First-principles data

formula, space group, case, observed, method, remark, volume per atom [Å³/atom]
Al₃BN₂P₂, P4̄m2, +2.4% equibiaxial strain in (001), -, PET-OMat-S+D3(BJ) (machine-learned potential), -, 13
BaRhCu₂, R3̄m, -, -, HSE, -, 22
Mn₂FeAl₃, P4/mmm, -, -, r²SCAN, doubtful, 13
LiIrGa₂, Fm3̄m, -, volume 13.53 Å³/atom (diffraction), PET-OMAD-S (machine-learned potential), -, 14
In5GaAl2O12, P1, +1% biaxial strain in the (100) plane, -, PET-OMAD-S (machine-learned potential), -, 12
Hf2ZrSnSe8, P3m1, -, -, optB88-vdW, -, 26
In₂Sb₂TeS₃Se₂, Pm, -, -, SCAN+rVV10, -, 28
ZrTe₂ (zirconium ditelluride), R3̄m, "ε_[112̄0] = -2.4%, uniaxial", -, HSE06+D3(BJ), -, 29
MgFeGa, I4mm, -, -, LDA, not the ground state, 14
Ca4HgO5, I4/m, -, -, LDA, -, 13
VMo₂CrO₆, R3, under 2 GPa, -, r²SCAN, -, 10
Mg₅Zn, R32, -, -, LDA, -, 20